Calculated properties

| compound | space group | system | expt. | functional | remark | result |
|---|---|---|---|---|---|---|
| VTe₂ (vanadium ditelluride) | - | 2D slab | - | PBEsol | - | largest spin moment on one atom 0.877 μB |
| Al₂As₂GaSb | Imm2, orthorhombic | - | - | HSE06@PBE | - | theoretical band gap 1.70 eV |
| Ge₂MgO₆Zn | R3, rhombohedral | in the MgZnSn₂O₆ lattice | - | SevenNet-0 (machine-learned potential) | - | bulk modulus 62 GPa |
| V2AlO4 | Fd-3m | - | volume = 9.82 Å³/atom (diffraction) | PBE | - | volume 9.9 Å³ per atom |
| Cs2AgInCl6 double perovskite | Fm-3m | +4.5% biaxial strain in the (001) plane, other dimensions held | - | PBE0@PBE | - | theoretical band gap 3.04 eV |
| Cu2S | Cmcm | - | Cu2S (P43212): volume = 15.02 Å³/atom (diffraction) | r2SCAN+D3(BJ) | - | volume 15.6 Å³ per atom |
| NbP | Fm-3m | - | - | PBEsol | - | density of states within about 0.2 eV of the Fermi level 0.778 states/eV per atom; energy relative to the I41md structure 421.8 meV/atom |
| GaAlN2 | P3m1 | -2.4% biaxial strain in the (0001) plane, other dimensions held | - | PET-OMAD-S (machine-learned potential) | without LO-TO splitting | highest zone-center phonon 728 cm⁻¹ |
| SnGeS4 | P-3m1 | +3.38% shear strain between [11-20] and [0001] | - | rev-vdW-DF2 | - | energy relative to the unstrained cell 0.766 meV/atom; shear stress 0.341 GPa |
| F₉Fe₂LiPb | C2/c, monoclinic | - | - | PBE+U | - | lattice constant a 6.827 Å; lattice constant b 13.81 Å; lattice constant c 7.607 Å; β of the conventional cell 90.40 ° |
| O₉Sn₂Sr₃Zr | Cmmm, orthorhombic | - | - | MACE-MPA-0 (machine-learned potential) | - | lowest optical phonon at the zone centre (negative if imaginary) -104.8 cm⁻¹ |
| N₅VW₄ | I4/m, tetragonal | pressurized to 4.5 GPa | - | PBEsol | - | volume 9.8 Å³ per atom |
| Br₂CaIRb | Pmma, orthorhombic | uniaxial strain ε = -1.2% along [001] | - | HSE06@PBE | - | theoretical band gap 4.46 eV |
| CdCl₄Ni | - | 2D slab | - | PBEsol | - | magnetic moment 0.33 μB per atom |
| Ag₂MgPb | P6₃/mmc, hexagonal | - | - | MACE-MPA-0 (machine-learned potential) | - | lowest optical phonon at the zone centre (negative if imaginary) -102.7 cm⁻¹ |
| Co9Ag2Cu | Pm | - | - | EAM (force field) | without LO-TO splitting | highest zone-center phonon 300 cm⁻¹ |
| Co₂Cu₄PdPt | P4mm, tetragonal | - | - | PBE | - | magnetic moment 0.50 μB per atom |
| Mo₃S₃Se₅W | P3m1, trigonal | - | - | HSE06@PBE | - | theoretical smallest direct gap 1.746 eV |
| F₆NaTlZn₂ | Pmm2, orthorhombic | - | - | WC | - | formation energy -2.24 eV per atom |
| zinc-blende SiSn | - | uniaxial strain ε = +1% along [111] | - | PET-OMat-S (machine-learned potential) | - | energy relative to the unstrained cell 0.840 meV/atom; uniaxial stress, positive in tension 0.994 GPa |
| Sr₂N (strontium subnitride) | R3̄m, rhombohedral | - | - | rev-vdW-DF2 | - | volume 29.6 Å³ per atom |
| GeSi | Pmma, orthorhombic | - | Si0.5Ge0.5 (alloy, amorphous): optical gap = 1.43 eV (film, hydrogenated a-Si,Ge:H, about 50 at.% Ge, magnetron sputtered, Tauc plot) | GW (G₀W₀@PBE) | - | theoretical band gap 0.84 eV |
| B2 nickel monoaluminide | - | - | - | LDA | - | density of states within about 0.2 eV of the Fermi level 0.393 states/eV per atom; mean Fermi velocity 7.599 10⁵ m/s |
| Al₄CuRu | P4/mmm, tetragonal | -1.5% biaxial strain parallel to (110) | - | PBEsol | - | strain normal to the (110) plane 1.573 % |
| BrClCs₂ | R3̄m, rhombohedral | - | - | PBEsol | - | bulk modulus 14 GPa |
| RuCo3Ge2Si2 | Cm | - | - | MACE-MPA-0 (machine-learned potential) | - | formation energy -0.33 eV per atom |
| CO₈Sn₃ | C2, monoclinic | - | - | MACE-MPA-0 (machine-learned potential) | - | volume 12.9 Å³ per atom |
| Al₂Ga₄InN₈Y | Pm, monoclinic | uniaxial ε_[100] = +2.4%, ε_⊥ = 0 | - | LDA | - | electron effective mass 0.19 electron masses |
| MoN₂Nb | P6₃/mmc, hexagonal | - | - | optB88-vdW | - | volume 10.6 Å³ per atom |
| S₃Se₅W₄ | Cm, monoclinic | -0.75% biaxial strain parallel to (100) | - | PBE+D3(BJ) | - | lattice constant a 25.78 Å; lattice constant b 3.208 Å; lattice constant c 5.553 Å; density 9.083 g/cm³; mean distance to the nearest neighbour 2.457 Å; shortest distance from Se to its first shell of neighbours 2.525 Å |
| N₂ScY | P4/mmm, tetragonal | - | - | LDA | - | lowest optical phonon at the zone centre (negative if imaginary) -143.4 cm⁻¹ |
| CdSe₂Zn | P3m1, trigonal | - | - | PBE | - | volume 26.6 Å³ per atom |